## Nb3Ru [Immm]
r2SCAN results
remark: without LO-TO splitting
top optical phonon: 263 cm-1

## 1T-platinum disulphide, +3.38% [1-100]/[0001] shear strain
MACE-MPA-0+D3(BJ) (machine-learned potential) results
remark: without LO-TO splitting
top optical phonon: 327 cm-1
experimental value: PtS2 (P-3m1): highest zone-centre phonon 343 cm⁻¹ (film, Raman)

## InGa3PBi3 [Pmm2], in the unit cell of InGa3PSb3
PET-OMat-S (machine-learned potential) results
remark: without LO-TO splitting
top optical phonon: 282 cm-1

## Ca4ZnO5 [I4], +1.8% [001]/[110] shear strain
HISS results
remark: without LO-TO splitting
top optical phonon: 473 cm-1

## Na2CuAsSe4 [I-42m]
PBEsol results
remark: without LO-TO splitting
top optical phonon: 265 cm-1

## NaAg4Br5 [I4/mmm], (001) in-plane biaxial strain of -1.6%
HSE06 results
remark: without LO-TO splitting
top optical phonon: 173 cm-1

## Ti2NbGe6 [C222]
PBEsol results
remark: without LO-TO splitting
top optical phonon: 285 cm-1

## cubic cerium(IV) oxide, +4.5% [001]/[110] shear strain
PBEsol results
remark: without LO-TO splitting
top optical phonon: 436 cm-1
experimental value: unstrained CeO2 (cubic fluorite, Fm-3m): highest zone-centre phonon 464 cm⁻¹ (ceramic, 300 K, Raman scattering)

## PdAu2In [I-4m2]
PBEsol results
remark: without LO-TO splitting
top optical phonon: 159 cm-1

## KAgH2 [C2/m]
PET-OMAD-S (machine-learned potential) results
remark: without LO-TO splitting
top optical phonon: 1205 cm-1

## ZnFeP2O7 [P1]
PBEsol results
remark: without LO-TO splitting
top optical phonon: 1094 cm-1

## BaRhCu2 [R-3m]
PBEsol results
remark: without LO-TO splitting
top optical phonon: 233 cm-1

## iron monoaluminide [Pm-3m]
SevenNet-0 (machine-learned potential) results
remark: without LO-TO splitting
top optical phonon: 228 cm-1

## Hf3ZrC [Pm-3m]
r2SCAN results
remark: without LO-TO splitting
top optical phonon: 488 cm-1

## Hf2TiSnC4 [P3m1]
PET-MAD-S 1.6 (machine-learned potential) results
remark: without LO-TO splitting
top optical phonon: 724 cm-1

## Ca2NiAuIn4 [Amm2]
HSE06 results
remark: without LO-TO splitting
top optical phonon: 193 cm-1

## NaSnH [P21/m]
PBEsol results
remark: without LO-TO splitting
top optical phonon: 1377 cm-1

## Ca3W2N6 [I4/mmm], (001) in-plane biaxial strain of -3.6%
PBEsol results
remark: without LO-TO splitting
top optical phonon: 894 cm-1

## Hg4STe3 [R3m]
Stillinger-Weber (force field) results
remark: without LO-TO splitting
top optical phonon: 315 cm-1

## PtNi2Zn [I-4m2]
HSE06 results
remark: without LO-TO splitting
top optical phonon: 241 cm-1

## MgOF [C2/m]
r2SCAN+D3(BJ) results
remark: without LO-TO splitting
top optical phonon: 1005 cm-1

## W5Fe [P4/mmm]
HSE12s results
remark: without LO-TO splitting
top optical phonon: 279 cm-1

## ScInS2 [R-3m]
PET-MAD-S 1.6+D3(BJ) (machine-learned potential) results
remark: without LO-TO splitting
top optical phonon: 312 cm-1

## Sc3Ru2Cd [P4/mmm]
PBEsol results
remark: without LO-TO splitting
top optical phonon: 307 cm-1

## In2Ga3PAs4 [R3m]
PBEsol results
remark: without LO-TO splitting
top optical phonon: 351 cm-1

## MgHfZn [P4/nmm]
N12 results
remark: without LO-TO splitting
top optical phonon: 260 cm-1

## PbBiVO5 [P-1], at 5 GPa
r2SCAN results
remark: without LO-TO splitting
top optical phonon: 869 cm-1

## Hg3Zn5S5Se3 [P3m1]
PBEsol results
remark: without LO-TO splitting
top optical phonon: 323 cm-1

## FeSi2 [Fm-3m], +2.4% biaxial strain in the (001) plane
LDA results
remark: without LO-TO splitting
top optical phonon: 350 cm-1

## Tl2SiSe3 [P-1], -0.8% biaxial strain in the (001) plane
HSE06 results
remark: without LO-TO splitting
top optical phonon: 465 cm-1

## BiInSe3 [R3m]
vdW-DF2 results
remark: without LO-TO splitting
top optical phonon: 167 cm-1

## Ta2RhCu [P4/mmm]
PBEsol results
remark: without LO-TO splitting
top optical phonon: 217 cm-1